Computed values

[DFT-PBEsol] tetragonal InSn3 in #139 (remark: doubtful): mean density of states in a window of roughly ±0.2 eV centred on EF = 0.438 states/eV per atom
[AM05] Y2S2Se in Immm (remark: doubtful: it includes the strain energy of another functional's geometry): ΔHf = -1.99 eV per atom
[r2SCAN+SOC] monoclinic Ta2Nb2Pt in #8: mean density of states in a window of roughly ±0.2 eV centred on EF = 0.753 states/eV per atom
[PET-OMat-S (machine-learned potential)] orthorhombic ZrVB4 in #71: volume per atom = 9.2 Å^3/atom
[r2SCAN+SOC] orthorhombic PtAsTe in #31: volume per atom = 22.3 Å^3/atom
[DFT-PBEsol] Co4MnFe3 in Im-3m: bulk modulus K = 216 GPa
[DFT-PBEsol] tetragonal Ti4ZrN4 in #87: volume per atom = 10.8 Å^3/atom
[mBJ] Sr2Se3 in I41md: theoretical minimum direct band gap = 1.045 eV
[GFN1-xTB (tight binding)] Pt7Sn in Fm-3m: G_VRH = 13.28 GPa, polycrystalline Young's modulus (Hill) = 39.00 GPa, elastic constant C11 = 235.1 GPa, elastic constant C12 = 190.8 GPa, elastic constant C44 = 9.30 GPa, Poisson's ratio from the Hill-averaged bulk and shear moduli = 0.468
[SCAN] tetragonal ZrZnAl2 in #123: mean density of states in a window of roughly ±0.2 eV centred on EF = 0.243 states/eV per atom
[DFT-PBEsol] Sr3CaHg2Ge2 in P-4m2: bulk modulus K = 40 GPa
[DFT-r2SCAN] trigonal K2NaTa3O9 in #164 (remark: doubtful: two programs disagree under PBEsol): wavenumber of the lowest-lying optical phonon at the Brillouin zone centre (negative if imaginary) = -36.94 cm^-1
[r2SCAN+D4] CsKH2 in R3m: wavenumber of the lowest-lying optical phonon at the Brillouin zone centre (negative if imaginary) = 58.91 cm^-1, average electronic part of the relative permittivity = 2.845, directionally averaged long-wavelength refractive index = 1.687, optical anisotropy Δn (ne − no) = 0.024
[DFT (LDA)] cubic LiCaIrH6 in #216: electron effective mass m* = 0.48 m_0
[HSEsol] hexagonal ScZrAg4Ga2 in #187, on the lattice of ScZrPd4Ga2: theoretical band gap = 0.00 eV
[DFT-PBEsol] AlAsO4 in P3121: volume per atom = 13.9 Å^3/atom; vs experiment: volume = 13.63 Å³/atom (293 K, diffraction)
[DFT-PBEsol] monoclinic Ti6NbMoGe4 in #12: wavenumber of the lowest-lying optical phonon at the Brillouin zone centre (negative if imaginary) = 100.7 cm^-1
[DFT-r2SCAN] rhombohedral TiW4 in #166: volume per atom = 15.8 Å^3/atom
[TM] tetragonal Ti2WIn in #123, +3% uniaxial strain along [110], other dimensions held: mean density of states in a window of roughly ±0.2 eV centred on EF = 0.625 states/eV per atom, mean Fermi velocity ⟨vF⟩ = 3.435 10⁵ m/s, E_strain = 11.65 meV atom⁻¹, applied uniaxial stress (σ > 0 for tension) = 7.807 GPa
[EAM (force field)] cubic TiAl3, +1.5% shear strain between [110] and [001]: E_strain = 0.847 meV atom⁻¹, shear stress τ = 1.089 GPa
[HISS] NaInSe2 in P-3m1, -3% biaxial strain in the (0001) plane, other dimensions held: theoretical band gap = 2.34 eV
[r2SCAN+rVV10] triclinic Ca4TiN4 in #2: volume per atom = 15.5 Å^3/atom; vs experiment: volume = 15.77 Å³/atom (diffraction)
[DFT-r2SCAN] orthorhombic Rb3K3OS2 in #42: electron effective mass m* = 0.38 m_0
[vdW-DF-cx] Li5PS in P4/mmm: volume per atom = 14.3 Å^3/atom
[DFT-PBEsol] tetragonal Y8Ru2CoNi in #89: bulk modulus K = 74 GPa
[DFT (LDA)] Zr3MoCN3 in Amm2: mean density of states in a window of roughly ±0.2 eV centred on EF = 0.352 states/eV per atom
[HSE06+D3(BJ)] rhombohedral ZrTi2Se6 in #148: volume per atom = 21.4 Å^3/atom
[DFT-HSE06] cubic Sr3SnSe4 in #221 (remark: doubtful: it includes the strain energy of another functional's geometry): ΔH_mix relative to SnSe (Fm-3m) and SrSe (Fm-3m) = 46.65 meV atom⁻¹
[PET-MAD-S 1.6 (machine-learned potential)] tetragonal Ti2ZnPb in #123 (remark: without LO-TO splitting): maximum zone-center phonon frequency (no LO-TO splitting) = 263 cm^-1
[mBEEF] In3GaAl2As6 in Pmm2: orientationally averaged effective hole mass (harmonic average) = 0.136 m_0
[DFT-HSE06] tetragonal Fe4Pd5 in #139 (remark: doubtful: it relaxed to a cell whose proportions differ from the given one's by over 8%): magnetic moment per atom = 1.71 μ_B/atom
[DFT-r2SCAN] rhombohedral Ca2PtRh3 in #166: mean density of states in a window of roughly ±0.2 eV centred on EF = 0.748 states/eV per atom, intraband plasma frequency ωp (isotropic average) = 4.736 eV, free-carrier plasma energy in the ab plane = 4.753 eV, intraband plasma energy for polarisation parallel to the c axis = 4.703 eV, direction-averaged ρλ = 11.84 10⁻¹⁶ Ω m², resistivity–mean free path product in the basal plane = 11.72 10⁻¹⁶ Ω m²